Computed values

Calculations on zinc-blende aluminum phosphide [F-43m, no. 216] (ε_biax = -0.8% in the (001) plane) with GFN1-xTB (tight binding) (remark: without LO-TO splitting) yield a highest Γ-point phonon frequency of 375 cm^-1. As measured, unstrained AlP (zincblende, F-43m) has a zone-centre TO phonon of 54.5 meV, or 440 cm⁻¹.
Calculations on a 2D sheet of ordered InCl0.5Br0.5 (strained +3% along both in-plane axes) with SevenNet-l3i5 (machine-learned potential) yield an elastic strain energy of 5.273 meV atom⁻¹ and an avg. in-plane σ2D (tension > 0) of 0.503 N/m.
With DFT-r2SCAN, we obtain for CoAg [P4/nmm] a magnetization M of 0.95 Bohr magnetons per atom.
With DFT (LDA), we obtain for the hafnium chromium nitride HfCrN2 [P-6m2, no. 187] a ΔHf of -1.15 eV atom⁻¹.
With DFT-r2SCAN, we obtain for the tungsten niobium oxide WNbO4 [Cmmm, no. 65] (10 GPa) a length of lattice vector a of 6.992 Å, a b of 6.936 Å, a c of 2.739 Å, a calculated density of 8.520 g/cm3, a mean distance to the closest neighbouring atom of 1.967 Å and an average distance from the W site to its 6 nearest neighbors of 1.998 Å.
With HSE06@PBE, we obtain for ZnIn2Te4 [I-4] (+1.6% biaxial strain in the (001) plane, other dimensions held) a calculated bandgap energy of 1.40 eV. Experimentally, unstrained ZnIn2Te4 (I-4) has a band gap of 1.4 eV (indirect, photoconductivity).
Calculations on ordered HgS0.5Se0.25Te0.25 [P1, no. 1] (P1 ordering, 58% unlike pairs) with DFT-PBE yield a ΔHf of -0.27 eV atom⁻¹.
Calculations on Ba2HgB2O6 [R-3m] with DFT-PBEsol (remark: doubtful: it includes the strain energy of another functional's geometry) yield a ΔHf of -2.31 eV atom⁻¹.
Calculations on VGeSi [I4mm, no. 107] (in the unit cell of WGeSi) with DFT-PBEsol yield a DOS near EF (about ±0.2 eV) of 0.446 states/eV per atom and an average Fermi velocity of 4.752 10⁵ m/s.
Calculations on ordered Sc0.75In0.25N [R-3m, no. 166] (+1.6% axial strain in the [0001] direction) with DFT-PBEsol yield an average lateral strain of -0.297 %.
Calculations on LaIrSi3 [I4mm] (-2% biaxial strain in the (001) plane) with DFT (LDA) yield a cell volume per atom of 17.2 Å³/atom. As measured, unstrained LaIrSi3 (I4mm) has a volume of 17.99 Å³/atom (diffraction).
With GW (G0W0@LDA), we obtain for cubic perovskite barium titanate a calculated bandgap energy of 3.14 eV. When BaTiO3 (Pm-3m) is measured, the band gap is 3.41 eV (thermal gap from high-temperature equilibrium conductivity (above 600 C), conductivity minimum vs PO2).
Calculations on SnPI [Cm, no. 8] with DFT-PBEsol (remark: without LO-TO splitting) yield a highest Γ-point phonon frequency of 329 cm^-1.
Calculations on the titanium chromium aluminum nitride Ti2Cr2AlN3 [P63mc, no. 186] with MACE-MPA-0 (machine-learned potential) yield a second-order elastic constant C44 of 121.5 GPa, a Poisson's ratio νH in the Hill approximation of 0.263, a polycrystalline longitudinal elastic wave velocity vl of 7.902 km/s, an isotropic aggregate VS of 4.479 km/s and a Debye temperature from elastic constants of 678.8 K.
With DFT-PBE, we obtain for MgCdPCl [Pmm2, no. 25] an electron band mass of 0.25 m_0.
With SevenNet-0+D3(BJ) (machine-learned potential), we obtain for the indium scandium oxide InScO3 [C2/m, no. 12] a G_VRH of 35.04 GPa, a VRH Young's modulus of 96.85 GPa, a Poisson's ratio νH in the Hill approximation of 0.382, a polycrystalline longitudinal elastic wave velocity vl of 5.834 km/s, an isotropic aggregate VS of 2.548 km/s and a Debye temperature from elastic constants of 366.4 K.